Calculated properties

Crystal & Space group & System & Functional & Remark & Result & expt. \\
\hline
Al2Ga2Se3Te3 & P2/m & - & HSE06+D3(BJ) & - & electronic density of states near the Fermi level (within about 0.2 eV) 0.138 states/eV per atom & - \\
Co3Ni3Ge2Si2 & Cm & - & PET-OMat-S (machine-learned potential) & - & compression modulus 182 GPa & - \\
ZrCo4Cu & F-43m & ferromagnetic alignment & r2SCAN & doubtful & atomic volume 12.7 Å³ per atom & - \\
Ba2SrZr2HfO9 & P-3m1 & - & SevenNet-0 (machine-learned potential) & without LO-TO splitting & ω_max(Γ) 778 cm⁻¹ & - \\
Ga4Te2SeS & Pm & - & TASK & - & calculated band gap Eg 1.40 eV & - \\
HfO2 & Pmn21 & strained +1.12% in shear between [100] and [010] & PET-OMAD-S+D3(BJ) (machine-learned potential) & - & ΔE vs. the undeformed cell 0.425 meV/atom; shear component of the stress tensor 1.124 GPa & - \\
PbZrO3 & Amm2 & uniaxial strain ε = -0.75% along [001] & HSE06 & - & unit cell dimension a 4.135 Å; unit-cell parameter b 5.889 Å; cell length c 5.969 Å; density ρ 7.916 g/cc; average nearest-neighbor distance 2.091 Å; shortest center-to-vertex distance in the Zr coordination polyhedron 2.012 Å & PbZrO3 (Amm2): a = 4.134, b = 5.89, c = 5.897 Å (diffraction, on the paper's own axes); unstrained PbZrO3 (Pbam): density = 8.3 g/cm³ \\
pyrite-type SiN2 & - & ε_biax = -1.2% in the (001) plane & SCAN+rVV10 & - & conduction-band effective mass 0.66 m0 & - \\
Mo2VTe6 & C2/m & - & TM & - & magnetization M 0.19 Bohr magnetons per atom & - \\
NbRuGe & P-6m2 & - & HSE06 & - & elastic Debye temperature θD 428.1 K & - \\
Rb2LiInH6 & Fm-3m & - & MACE-MPA-0 (machine-learned potential) & without LO-TO splitting & ω_max(Γ) 1266 cm⁻¹ & - \\
C14H12O8S4 & P-1 & uniaxial strain ε = -0.5% along [001] & r2SCAN+D3(BJ) & - & harmonic average of the effective mass of holes over crystal directions 2.192 m0 & - \\
Pb4SSe2Te & Cmme & - & PBEsol & - & ΔEf -0.46 eV/atom & - \\
Ni3P2 & P-4m2 & +1% uniaxial strain along [100] & r2SCAN+rVV10 & - & electronic density of states near the Fermi level (within about 0.2 eV) 0.715 states/eV per atom; ΔE vs. the undeformed cell 0.393 meV/atom; applied uniaxial stress (σ > 0 for tension) 0.939 GPa & - \\
Au9In4 & P-43m & +1.5% biaxial strain in the (001) plane & PET-OMat-S (machine-learned potential) & - & atomic volume 19.6 Å³ per atom & unstrained Au9In4 (P-43m): volume = 18.34 Å³/atom (diffraction) \\
CsAuSe2 & P4/mbm & at p = 2 GPa & HSE06 & - & calculated minimum direct energy gap 2.135 eV; harmonic average of the effective mass of holes over crystal directions 0.953 m0 & - \\
Al4B2N4AsP & Cm & - & LDA & - & conduction-band effective mass 0.32 m0 & - \\
KNiAu3C6N6 & P312 & - & BEEF-vdW & - & magnetization M 0.12 Bohr magnetons per atom & - \\
Mg2SeS & Pmc21 & - & HLE17 & - & absorption edge at α = 10 μm⁻¹ 5.261 eV; spectral reflectance at 589 nm 11.12 %; refractive index at 589 nm 2.000; extinction coefficient at 589 nm 0.000; refractive index at 193 nm 2.791; extinction coefficient at 193 nm 1.248 & - \\
Cu2HgSc2S5 & Cm & - & r2SCAN & - & atomic volume 21.9 Å³ per atom & - \\
MoReS4 & P-6m2 & - & rMS-RPBEl & - & electronic density of states near the Fermi level (within about 0.2 eV) 0.519 states/eV per atom; spin polarization ratio near the Fermi energy 21.56 %; maximum site-projected spin moment 0.409 Bohr magnetons & - \\
Eu2H3Cl & P-3m1 & ε_biax = +2.4% in the (0001) plane & r2SCAN & - & magnetization M 2.33 Bohr magnetons per atom & - \\
YPtAlGe & Cmcm & ε_biax = -4.5% in the (001) plane & BEEF-vdW & - & electronic density of states near the Fermi level (within about 0.2 eV) 0.424 states/eV per atom; ΔE vs. the undeformed cell 43.40 meV/atom; average in-plane stress (σxx + σyy)/2 (tensile > 0) -8.495 GPa & - \\
PbCoS2 & P4/nmm & - & r2SCAN & - & atomic volume 20.5 Å³ per atom & - \\